Computed values

r²SCAN predicts that huntite-type LaFe3B4O12 (remark: not the ground state) has a largest on-site spin moment of 4.097 Bohr magnetons.
r²SCAN gives NaCu4SeS3 (space group P3m1) a DOS within ~0.4 eV of EF of 0.263 states/eV per atom.
r²SCAN predicts that the Va_Ba (q = 0) defect in monoclinic Cs2BaI4 (space group C2/m) (supercell size: 28 atoms, reference: pure elements) has a formation energy of 7.3 eV.
rev-vdW-DF2 predicts that the monoclinic HfPdSi (010) surface (space group P21/m) (slab thickness = 3.9 Å) (remark: doubtful: it includes the strain energy of another functional's geometry) has a surface formation energy of 2.3 J m⁻².
PBEsol predicts that Sc6IrSb2 (space group P31m) has a DOS within ~0.4 eV of EF of 1.096 states/eV per atom.
HSE06 predicts that the rhombohedral ordered Cd0.25Zn0.75Te (11-20) surface (space group R3m) (slab thickness = 6.5 Å) has an average nearest-neighbor distance of 2.637 angstrom, a height difference between the highest and lowest nuclei in the film of 5.050 angstrom and a shortest interatomic distance d_min of 2.594 angstrom.
HSE06 gives In3AlP2Sb2 (space group Fmm2) a calculated widest band gap in the vicinity of the Fermi level of 0.688 eV and a calculated highest occupied to lowest unoccupied eigenvalue gap of 0.688 eV.
r²SCAN gives the As_Sb defect in monoclinic Sc3Sb2Te (space group C2/m) (1 in every 10 substituted) an energy of substitution of -0.9 eV.
HSE06 gives the Nb_W (q = 0) defect in orthorhombic TaNb2WP4 (space group Pmm2) (supercell size: 32 atoms, reference: pure elements) (remark: doubtful: it includes the strain energy of another functional's geometry) a formation energy of -1.6 eV.
r2SCAN+rVV10 predicts that a sheet of SnGeSe2 (space group P21/c) (2 layers) has an effective mass of electrons of 0.26 m_e.
PBEsol gives the (100) surface of Cd4SSe2Te (space group I-42m) (9.2 Å film) (remark: doubtful: the cell's symmetry or starting geometry may have kept it from a lower structure) an E_vac − E_VBM of 4.7 eV.
PBEsol predicts that Ti2TaBi (space group P4/mmm) has a ΔEf of -0.1 eV per atom.
PBEsol predicts that the monoclinic Ag2SO3 (001) surface (space group P21/c) (slab thickness = 9.4 Å) has an E_vac − E_CBM of 3.4 eV.
r2SCAN+rVV10 gives the monoclinic Rb2NaMnO4 (010) surface (space group P21/m) (slab thickness = 11.9 Å) an E_vac − E_VBM of 3.8 eV.
SCAN+rVV10 predicts that the Va_Te (q = 0) defect in monoclinic Pb7SSe4Te2 (space group C2/m) (supercell size: 42 atoms, reference: pure elements) (remark: doubtful: it includes the strain energy of another functional's geometry) has a formation energy of 2.1 eV.
PBEsol predicts that orthorhombic Ti5In (space group Amm2) has a ΔEf of -0.1 eV per atom.
r²SCAN gives the orthorhombic ScAuSnS2Se (010) surface (space group Cmcm) (slab thickness = 21.0 Å) a calculated electronic band gap of 0.9 eV.
PBEsol gives a neutral Ge interstitial in Zr5TaGe4 (space group P4/m) (30-atom cell) a DOS within ~0.4 eV of EF of 0.505 states/eV per atom.
HSE06 predicts that the Se_P defect in monoclinic In5P2AsSb2 (space group Cm) (1 in every 6 substituted) has a calculated highest occupied to lowest unoccupied eigenvalue gap of 0.000 eV.
HSEsol predicts that SrNiCuSi (space group P-6m2) has a DOS within ~0.4 eV of EF of 0.390 states/eV per atom.
Experiment gives BiScO3 (C2) a volume of 13.73 Å³/atom (diffraction). SevenNet-0 (machine-learned potential) gives BiScO3 (space group R3c) an average volume per atom of 14 A^3/atom.
r²SCAN predicts that the Si_C defect (site 3 of 3) in triclinic Cu2C3S3 (space group P-1) (8.33% Si doping) has an a of 4.027 angstrom, a unit-cell parameter b of 7.951 angstrom, a lattice parameter c of 8.316 angstrom, an average distance from the dopant site to its 2 nearest neighbors of 1.804 angstrom and a ΔV_atom/V_atom of 2.226 %.
r2SCAN+SOC gives the Ta_Nb defect (site 3 of 7) in orthorhombic Ti3Nb13 (space group Amm2) (1 in every 26 substituted) a DOS within ~0.4 eV of EF of 1.436 states/eV per atom.
PBEsol+SOC predicts that the orthorhombic GdSi (010) surface (space group Pnma) (slab thickness = 5.8 Å) has a net spin moment of 3.6 μB per atom.
r2SCAN+SOC predicts that tetragonal Y2Ir4Ge3Si (space group P-4m2) has a DOS within ~0.4 eV of EF of 0.438 states/eV per atom.
HISS predicts that a (100)-oriented film of Ni5Ge (thickness ~11 Å, Pt replacing the outermost Ni atoms) has a net spin moment of 0.5 μB per atom.
vdW-DF3-opt1 predicts that the monoclinic CoPS (100) surface (space group P21/c) (slab thickness = 10.7 Å) (remark: doubtful: it includes the strain energy of another functional's geometry) has a surface formation energy of 1.0 J m⁻².
HSE06 gives the Co_Mn defect in tetragonal Mn2B (space group I4/mcm) (1 in every 16 substituted) a DOS within ~0.4 eV of EF of 0.286 states/eV per atom, a spin polarization near the Fermi level of 19.27 % and a largest on-site spin moment of 2.952 Bohr magnetons.
HSE06 gives a (110) film of PdAl2 (about 15 Å thick, with Si for the outermost Al) a work function of 4.9 eV.
HSE12s gives Na substituting for Si in orthorhombic PtSi (space group Pnma) (1 in 16) a DOS within ~0.4 eV of EF of 0.180 states/eV per atom.
SOGGA11 predicts that the Sc_Zn (q = 0) defect in cubic ScCoPdZn (space group F-43m) (32-atom supercell) has a DOS within ~0.4 eV of EF of 0.558 states/eV per atom.
HSE03 gives the face-centered cubic Ir (311) surface (slab thickness = 3.5 Å) a DOS within ~0.2 eV of EF of 1.149 states/eV per atom.